First-principles data

When orthorhombic Ni₁₆CoFe₆Si₇O₄₀ [Imm2, #44] is calculated with r2SCAN, the bulk modulus is 205 GPa.
When NiSO4 [Pnma] is calculated with r²SCAN+U, the bulk modulus is 92 GPa.
We ran r2SCAN on scheelite-type ScPO₄ and found that its bulk modulus is 188 GPa.
When tetragonal Zr₃B₂ [P4/mbm, #127] is calculated with r2SCAN, the bulk modulus is 142 GPa.
We ran r2SCAN on orthorhombic VCrMn₄Ge₂C₂ [Amm2, #38] and found that its bulk modulus is 146 GPa.
We ran r2SCAN on monoclinic Mn₂Cu₂ZnAl [C2/m, #12] and found that its bulk modulus is 110 GPa.
In experiments on MgSO4 (Cmcm), the bulk modulus is 64.11 GPa (neutron powder diffraction to 6.4 GPa at room temperature). We ran r²SCAN+rVV10 on MgSO4 [Cmcm] and found that its bulk modulus is 81 GPa.
We ran r2SCAN on monoclinic Tm₃ScS₆ [C2/m, #12] and found that its bulk modulus is 57 GPa.
We ran r2SCAN on tetragonal CoNi₂Cu₂ [P4/nmm, #129] and found that its bulk modulus is 196 GPa.
We ran r²SCAN+U on Ba2MoO4 [Immm] and found that its bulk modulus is 122 GPa.
When LaRu3V2O14 [C2] is calculated with r²SCAN+U, the bulk modulus is 94 GPa.
In experiments on CuFeO2 (delafossite), the bulk modulus is 156 GPa (powder, 3rd-order Birch-Murnaghan fit to 10 GPa, high-pressure XRD). We ran r²SCAN+U on CuFeO2 [Amm2] and found that its bulk modulus is 178 GPa.